Calculated properties

formula	space group	case	experiment	functional	remark	result
MoFe₂B₄	Immm, orthorhombic	+1.5% [001] uniaxial strain	-	DFT-PBEsol	-	longest center-to-vertex distance in the Mo coordination polyhedron 2.467 Å; mean transverse normal strain -0.390 %
ZnBiF6	R-3	-2.4% uniaxial strain along [0001]	-	DFT-PBE	-	electronic density of states near the Fermi level (within about 0.2 eV) 0.262 states/eV per atom; E(ε) − E(0) 0.964 meV atom⁻¹; uniaxial stress (tension positive) -0.766 GPa
TaNbO₅	Pmc2₁, orthorhombic	-1.5% biaxial strain parallel to (010)	-	DFT-PBE	-	V/N 17.4 Å3/atom
SnGe9	Imm2	-1% biaxial strain in the (100) plane	-	DFT-PBE	-	electronic density of states near the Fermi level (within about 0.2 eV) 0.033 states/eV per atom; E(ε) − E(0) 2.076 meV atom⁻¹; average of the two in-plane principal stresses (tension taken as positive) -1.306 GPa
FePtPdNi	Pmmm, orthorhombic	-1.5% biaxial strain parallel to (010)	-	EAM (force field)	-	V/N 12.7 Å3/atom
ZnRh2O4	Fd-3m	-	-	DFT-PBE	-	m_h* (harmonic average over directions) 2.362 mₑ
AlBAs2	P-6m2	-	-	PBE+D3(BJ)	-	crystallographic density D_x 3.714 g/cm^3; average nearest-neighbor distance ⟨d_NN⟩ 2.196 Å; a-axis length 3.803 Å; mean distance d_avg of the 3 nearest atoms from the As site 2.196 Å
Ni	Fm-3m	spins alternating (111) planes	-	DFT-PBE	doubtful: it includes the strain energy of another functional's geometry	energy with respect to the ferromagnetically initialized state 56.44 meV per Ni atom
FeB-type titanium monosilicide	-	under uniaxial strain of +2% in the [010] direction, other dimensions fixed	-	DFT-PBE	-	electronic density of states near the Fermi level (within about 0.2 eV) 0.281 states/eV per atom
ordered K₀.₅Na₀.₅Mn₂O₄	Pmmn, orthorhombic	-	-	PBE+U	-	maximum atom-resolved spin moment 3.880 μ_B
RhNiAl₂	P4/mmm, tetragonal	pressure: 3 GPa	-	MACE-MPA-0 (machine-learned potential)	without LO-TO splitting	ω_max(Γ) 381 cm⁻¹
Cu2O	Pn-3m	-	-	DFT-PBE	-	min. optical phonon freq. at Γ (imag. as negative) 68.83 cm⁻¹
BaSbBr	Fmmm, orthorhombic	-	-	SevenNet-0 (machine-learned potential)	without LO-TO splitting	ω_max(Γ) 192 cm⁻¹
hexagonal close-packed ruthenium	-	(112̄0) plane strained biaxially by -3.6%, remaining dimensions unchanged	-	DFT (r2SCAN)	-	min. optical phonon freq. at Γ (imag. as negative) 224.2 cm⁻¹
ordered W₀.₇₅Mo₀.₂₅SeTe	Pmm2, orthorhombic	(010) plane strained biaxially by +3%, remaining dimensions unchanged	-	PBE+D3(BJ)	-	m_h* (harmonic average over directions) 0.988 mₑ; average of the two in-plane principal stresses (tension taken as positive) 5.075 GPa
L10 iron palladium	P4/mmm, tetragonal	-	-	EAM (force field)	-	V/N 13.4 Å3/atom
SnZn₃Ti₄O₁₂	Im3̄, cubic	-	-	DFT-PBEsol	-	a-axis length 7.465 Å; crystallographic density D_x 5.576 g/cm^3; average nearest-neighbor distance ⟨d_NN⟩ 2.009 Å
Cu₂GeTe₃ (copper germanium telluride)	Imm2, orthorhombic	+2% biaxial strain parallel to (100)	Cu2GeTe3 (Imm2): a = 4.212 Å (X-ray powder diffraction, on the paper's own axes); unstrained Cu2GeTe3 (cubic, F-43m): density 6.11 g/cm³ (X-ray density from measured cell)	DFT-PBEsol	-	a-axis length 4.192 Å; b lattice parameter 12.81 Å; c-axis length 5.983 Å; crystallographic density D_x 6.021 g/cm^3; average nearest-neighbor distance ⟨d_NN⟩ 2.561 Å; minimum first-shell distance around Ge 2.645 Å
Pb₄CCl₄	I4/mmm, tetragonal	in the unit cell of Cd₄CCl₄	-	DFT (r2SCAN)	-	calculated VBM–CBM gap 0.00 eV
SrPbTi₂O₆	P4/mmm, tetragonal	+1% biaxial strain parallel to (001)	-	HSE03	-	calculated smallest direct gap 3.009 eV
ordered Sn₀.₅Si₀.₅O₂	Pmn2₁, orthorhombic	-	-	vdW-DF-C09	-	calculated smallest direct gap 1.622 eV
ZrTiS2Se2	-	sheet	-	DFT-PBEsol	-	a-axis length 3.547 Å; b lattice parameter 6.166 Å; average nearest-neighbor distance ⟨d_NN⟩ 2.484 Å; z_max − z_min of the atomic positions 3.162 Å; minimum first-shell distance around Se 2.558 Å; longest center-to-vertex distance in the Se coordination polyhedron 2.657 Å
MoRuN₂	P3m1, trigonal	-	-	DFT (r2SCAN)	-	ΔH_f 0.06 eV atom⁻¹
ordered Mo₀.₇₅W₀.₂₅S₂	Imm2, orthorhombic	+1% [100] uniaxial strain	-	PBE+D3(BJ)	-	longest center-to-vertex distance in the W coordination polyhedron 2.410 Å; mean transverse normal strain -0.179 %